Calculations on the In-Zn compound InZn (Fd-3m) with PBEsol yield an atomic volume of 20.6 A^3/atom.

With r²SCAN, we obtain for WZrSiGe (Pmm2) an atomic volume of 17.1 A^3/atom.

With r2SCAN+D3(BJ), we obtain for lithium vanadium fluoride (LiVF6) (C2/m) (+1.2% uniaxial strain along [001]) an atomic volume of 12.4 A^3/atom.

With r²SCAN, we obtain for ordered Ge1.5Sn1.5C (Pmm2) an atomic volume of 20.1 A^3/atom.

Calculations on Al4AuCu (I422) with r²SCAN yield an atomic volume of 15.9 A^3/atom.

With r2SCAN+rVV10, we obtain for SnAgGe (F-43m) an atomic volume of 22.5 A^3/atom.

With SevenNet-0 (machine-learned potential), we obtain for Rb2Ca2SbBi (P4mm) (+3% uniaxial strain along [100]) an atomic volume of 43.7 A^3/atom.

Calculations on CsPH2 (Imm2) with SOGGA yield an atomic volume of 25.1 A^3/atom.

Calculations on L12 NbCo3 with N12 yield an atomic volume of 11.6 A^3/atom.

With vdW-DF-cx, we obtain for In2BP2Sb (P3m1) an atomic volume of 23.8 A^3/atom.

With PBEsol, we obtain for silicon (Si) (P21/m) (at 6 GPa) an atomic volume of 19.3 A^3/atom. In experiments on Si (Fd-3m) at ambient pressure, the volume is 20.02 Å³/atom (300 K, diffraction).

With LDA, we obtain for Hf3S2Se3Te (P3m1) (-1.6% biaxial strain in the (0001) plane) an atomic volume of 22.5 A^3/atom.

Calculations on Hf2TiS2Se4 (C2/m) with optPBE-vdW yield an atomic volume of 24.2 A^3/atom.

With MS0, we obtain for the Ti-Ir-Rh-Ga compound TiIrRhGa (F-43m) an atomic volume of 14.1 A^3/atom.

Calculations on AgLaF4 (P4/mmm) with rMS-RPBEl yield an atomic volume of 16.9 A^3/atom.

With PET-OMAD-S+D3(BJ) (machine-learned potential), we obtain for yttrium scandium indium nitride (YSc2InN4) (P4mm) (+1.5% biaxial strain in the (001) plane) an atomic volume of 12.3 A^3/atom.

With SevenNet-0 (machine-learned potential), we obtain for vanadium gallium carbide (V2GaC) (P63/mmc) (-1.5% biaxial strain in the (0001) plane) an atomic volume of 11.9 A^3/atom.

With LDA, we obtain for yttrium scandium indium nitride (YScIn2N4) (I4/mmm) an atomic volume of 12.4 A^3/atom.

Calculations on the Cu-Ga compound Cu5Ga (Cmmm) with MACE-MPA-0 (machine-learned potential) yield an atomic volume of 12.4 A^3/atom.

With PET-OMat-S (machine-learned potential), we obtain for A15 niobium-germanium an atomic volume of 17.3 A^3/atom. Experiment gives it a volume of 17.25 Å³/atom (diffraction).

Calculations on the In-Ag-Zn compound InAgZn (P-6m2) with vdW-DF3-opt2 yield an atomic volume of 19.5 A^3/atom.

With r²SCAN, we obtain for hexagonal zinc telluride (P63mc) (-1.2% biaxial strain in the (10-10) plane) an atomic volume of 28.2 A^3/atom. When unstrained ZnTe (P63mc) is measured, the volume is 27.59 Å³/atom (diffraction).

With WC, we obtain for barium zinc cadmium oxide (Ba2ZnCd3O6) (C2) an atomic volume of 15.3 A^3/atom.

Calculations on magnesium copper tin telluride (MgCu2SnTe4) (I-42m) with LDA yield an atomic volume of 28.6 A^3/atom.